Computed values

C4H15B11Br6Sn (space group P-1) by rVV10 -> lowest optical phonon frequency at Γ (imaginary shown as negative) 19.10 1/cm
Ta3NbO10 (space group P1), -1.5% uniaxial strain along [100] by mTASK -> theoretical Eg (direct) 4.208 eV
Al3B2Sb3As2 (space group R3m) by r2SCAN -> formation energy per atom 0.1 eV/atom
MnAg5Al (space group P4/mmm) by TM -> total magnetic moment per atom 0.0 μ_B/atom
ε-FeSi (space group P213), -1.5% uniaxial strain along [110] by PET-MAD-S 1.6+D3(BJ) (machine-learned potential) -> strain energy 2.833 meV atom⁻¹, stress along the uniaxial loading direction (positive for tension) -5.687 GPa
NiPtAg4Cu10 (space group Pm), under uniaxial strain of -1.5% in the [001] direction by HSE06 -> density of states N(E) averaged over approximately EF ± 0.4 eV 0.266 states/eV per atom
C31H16Br2N9 (space group P-1), under 3 GPa pressure by HSE06+D3(BJ) (remark: doubtful: the cell isn't fully relaxed) -> theoretical bandgap energy 0.2 eV
C6H18BGaO (space group P21/c), at 1 GPa by r²SCAN+D3(BJ)-ATM (remark: doubtful: the cell isn't fully relaxed) -> mean atomic volume 8 Å^3/atom; vs measured: C6H18BGaO (P21/c) at ambient pressure: volume = 9.26 Å³/atom (190 K, diffraction)
B7N3P3As (space group Imm2), under 4 GPa pressure by HSE06 -> a 2.940 Å, b-axis lattice constant 2.948 Å, unit-cell parameter c 29.14 Å, density 3.755 g/cm3, mean nearest-neighbour (NN) spacing 1.772 Å, smallest first-neighbour distance of phosphorus 1.864 Å
Sc2NaInSe4 (space group P2/m) by PET-MAD-S 1.6 (machine-learned potential) -> lowest optical phonon frequency at Γ (imaginary shown as negative) 62.12 1/cm
Co3Pt (space group I4/mmm), under uniaxial strain of -4.5% in the [001] direction by PBEsol -> density of states N(E) averaged over approximately EF ± 0.2 eV 1.117 states/eV per atom, DOS spin polarization near EF -64.91 %, largest local spin magnetic moment μ_spin 1.740 Bohr magnetons, magnetocrystalline anisotropy energy (positive for an easy axis) 0.147 meV atom⁻¹, magneto-crystalline anisotropy energy (MAE) per volume (positive values favour an easy axis) 2.027 MJ/m³, orbital moment m_orb of the most strongly magnetic element 0.059 Bohr magnetons; vs measured: unstrained Co3Pt (phase not stated): magnetic anisotropy constant = 2 MJ/m³ (K1)
Nb5Mo3 (space group P4/mmm), under 10 GPa pressure by SevenNet-0 (machine-learned potential) -> mean atomic volume 17 Å^3/atom
TiVCr2N4 (space group Pmm2), under 3 GPa pressure by PBEsol (remark: doubtful) -> largest Cr–ligand distance in the first coordination shell 2.054 Å, change in cell volume -1.047 %
Hg5ZnS2Te4 (space group P3m1), under uniaxial strain of -1% in the [1-100] direction by r2SCAN -> a 4.420 Å, unit-cell parameter c 21.83 Å, density 7.330 g/cm3, mean nearest-neighbour (NN) spacing 2.643 Å, smallest first-neighbour distance of mercury 2.540 Å, largest Hg–ligand distance in the first coordination shell 2.831 Å
C17H22B10 (space group P-1), under 2 GPa pressure by SCAN+rVV10 -> theoretical Eg (direct) 2.094 eV
C20H12F2N4O4 (space group Cc) by rVV10 (remark: doubtful: the cells may differ in a second way, such as a distortion that only some of them made, so their differences needn't come from the stated change) -> electron band mass 5.09 m₀
Fe4IrRhSi2 (space group P-4m2) by PBEsol+DMFT -> theoretical bandgap energy 0.0 eV
Ce3ZnN (space group P4/mmm) by PBEsol -> density 8.187 g/cm3, mean nearest-neighbour (NN) spacing 2.477 Å, a 3.608 Å, unit-cell parameter c 7.788 Å, mean radius of the first coordination shell around the cerium site 2.457 Å
Sr2PtCoSi2 (space group P-4m2), (001)-plane biaxial strain: +1.6%, cell clamped out of plane by PBEsol (remark: doubtful) -> strain energy 4.750 meV atom⁻¹
Ga5N2P2Sb (space group I-4m2) by PBEsol -> mean atomic volume 18 Å^3/atom
Zn6SSeTe4 (space group Cm) by HSE06 -> mean atomic volume 28 Å^3/atom
NaAgGaAlO4 (space group C2) by PBEsol -> electron band mass 0.33 m₀
RbAuF6 (space group R-3) by PBEsol -> elastic Debye temperature θD 159.9 K
Zn2SeTe (space group P3m1) by PBEsol -> electron band mass 0.10 m₀
MgPt4Ag (space group F-43m) by PBEsol (remark: doubtful) -> density of states N(E) averaged over approximately EF ± 0.2 eV 0.482 states/eV per atom
MgSc2SiO6 (space group P-6m2) by SevenNet-0 (machine-learned potential) -> lowest optical phonon frequency at Γ (imaginary shown as negative) -127.5 1/cm
TaNbO4 (space group Pmn2_1), under 20 GPa pressure by LAK -> density of states N(E) averaged over approximately EF ± 0.4 eV 0.338 states/eV per atom
PbGe4Se3Te2 (space group I4mm) by r2SCAN -> formation energy per atom -0.2 eV/atom
Cs2Sr2PAs (space group P4mm), (001) in-plane biaxial strain of -2.25% by PBEsol -> strain energy 4.408 meV atom⁻¹, average of the two in-plane principal stresses (tension taken as positive) -0.804 GPa
Mg2SnTe3 (space group P-3m1) by SCAN -> density of states N(E) averaged over approximately EF ± 0.2 eV 0.021 states/eV per atom
chalcopyrite CdSnP2 (space group I-42d), -2% biaxial strain in the (100) plane by B3PW91 -> theoretical Eg (direct) 1.519 eV; vs measured: unstrained CdSnP2 (chalcopyrite, I-42d): band gap = 1.17 eV (298 K, direct)
GdAgOS (space group P4/nmm) by PBEsol+U+SOC -> total magnetic moment per atom 1.7 μ_B/atom